Calculated properties

orthorhombic TiTaSiGe (Pmmm, No. 47), ε_biax = +2% in the (001) plane by r2SCAN -> density of states within about 0.2 eV of the Fermi level 0.439 states/eV per atom, energy relative to the unstrained cell 7.525 meV/atom, mean in-plane stress, positive in tension 3.794 GPa
rhombohedral AuScSTe (R3m, No. 160) by LAK (remark: doubtful) -> density of states within about 0.2 eV of the Fermi level 0.029 states/eV per atom
orthorhombic Mg-Ag-Cu compound MgAgCu (Imma, No. 74), +2% [010] uniaxial strain by PW91 -> density of states within about 0.2 eV of the Fermi level 0.372 states/eV per atom
trigonal europium cadmium arsenide (EuCd2As2) (P-3m1, No. 164) by PBEsol (remark: doubtful) -> density of states within about 0.2 eV of the Fermi level 0.279 states/eV per atom, spin polarisation near the Fermi level 85.69 %
Ag3Bi (P-6m2) by PBE -> density of states within about 0.2 eV of the Fermi level 0.365 states/eV per atom, mean Fermi velocity 8.894 10⁵ m/s
monoclinic CdAsTe3 (C2/m, No. 12), ε_biax = -2% in the (001) plane by rev-vdW-DF2 (remark: doubtful) -> density of states within about 0.2 eV of the Fermi level 0.250 states/eV per atom
orthorhombic Ag-Zn-Sn compound Ag6ZnSn (Pmm2, No. 25), under 5 GPa by PBE+D3 -> density of states within about 0.2 eV of the Fermi level 0.319 states/eV per atom
B2NSb (P-4m2) by PW91 -> density of states within about 0.2 eV of the Fermi level 0.348 states/eV per atom, mean Fermi velocity 6.679 10⁵ m/s
monoclinic SbGaSe2Te (Cm, No. 8) by LDA (remark: doubtful) -> density of states within about 0.2 eV of the Fermi level 0.189 states/eV per atom
tetragonal Be-Mn-Co-Zn compound Be3MnCoZn3 (P-4m2, No. 115), under +3% shear between [110] and [001] by LDA -> density of states within about 0.2 eV of the Fermi level 0.496 states/eV per atom, spin polarisation near the Fermi level 12.41 %, largest spin moment on one atom 1.602 μB, energy relative to the unstrained cell 3.059 meV/atom, shear stress 3.231 GPa
orthorhombic lanthanum tungsten molybdenum nitride (La2WMoN6) (Pmm2, No. 25) by SCAN -> density of states within about 0.2 eV of the Fermi level 0.074 states/eV per atom
orthorhombic titanium silicide (TiSi) (Cmmm, No. 65) by vdW-DF2 -> density of states within about 0.2 eV of the Fermi level 0.641 states/eV per atom
hexagonal titanium indium carbide (Ti2InC) (P63/mmc, No. 194), under 3 GPa by PW91 -> density of states within about 0.2 eV of the Fermi level 0.321 states/eV per atom
Mn2AlB2 MAB phase (Cmmm) by r2SCAN -> density of states within about 0.2 eV of the Fermi level 0.316 states/eV per atom, spin polarisation near the Fermi level 49.64 %, largest spin moment on one atom 0.502 μB [observed: ordered moment 0.71 μB (for Mn, 1.6 K, neutron powder diffraction)]
SnTiMoTe6 (Cm) by rev-vdW-DF2 (remark: doubtful) -> density of states within about 0.2 eV of the Fermi level 0.504 states/eV per atom
rhombohedral SnSiGe2 (R3m, No. 160) by PBE -> density of states within about 0.2 eV of the Fermi level 0.055 states/eV per atom